1. AgAlS2 in P42/m: TPSS formation energy -0.70 eV/atom
2. β-Ga2O3 in C2/m, +3% biaxial strain in the (010) plane: DFT-r2SCAN (remark: without LO-TO splitting) highest zone-center phonon frequency 710 cm-1; vs measured: unstrained Ga2O3 (beta, monoclinic, C2/m): highest zone-centre phonon 767.3 cm⁻¹ (293 K, polarized micro-Raman)
3. AlSnY2C in P4/mmm, no. 123: vdW-DF2 calculated band gap 0.00 eV
4. Ir5Pt in P4/mmm: MS-B86bl density of states within about 0.4 eV of the Fermi level 0.996 states/eV per atom